First-principles data

GGA-PBEsol gives ordered CsLaS0.5Se1.5 [P3m1] a C13 of 22.13 GPa, a C33 of 60.25 GPa, a C44 of 18.97 GPa, a polycrystalline Poisson's ratio ν (Hill average) of 0.273, a longitudinal wave velocity of the polycrystalline aggregate of 3.501 km/s and an aggregate shear-wave velocity V_S of 1.956 km/s.
sX-LDA gives Zn3SSeTe [Imm2] a computed band gap E_g of 1.85 eV.
r²SCAN gives MgZnO2 [P63mc] (at 6 GPa) a lattice parameter a of 3.196 Å, a lattice constant c of 10.29 Å, a ρ_calc of 4.440 g/cm^3, an average nearest-neighbor distance ⟨d_NN⟩ of 1.943 Å, a min. O–1NN distance of 1.936 Å and a first-shell O bond distance (max.) of 1.959 Å.
r2SCAN+D3(BJ) predicts that ordered Cs0.5Rb0.5LaO2 [P-6m2] (+3% (0001) biaxial strain) (remark: without LO-TO splitting) has a highest phonon wavenumber at q = 0 (without LO–TO splitting) of 413 1/cm.
TASK predicts that Ge2AlTaO6 [Pmm2] (remark: doubtful) has a hole eff. mass (directional harmonic avg.) of 0.740 m0.
GGA-PBEsol gives CuZnAl4 [I4_1/amd] an atomic volume of 16.4 Å3/atom.
WC gives Hg3Se2Te [P3m1] an atomic volume of 31.0 Å3/atom.
LAK gives L-Mg2NF (under 20 GPa pressure) an atomic volume of 9.5 Å3/atom. In experiments on Mg2NF (I41/amd) at ambient pressure, the volume is 11.00 Å³/atom (diffraction).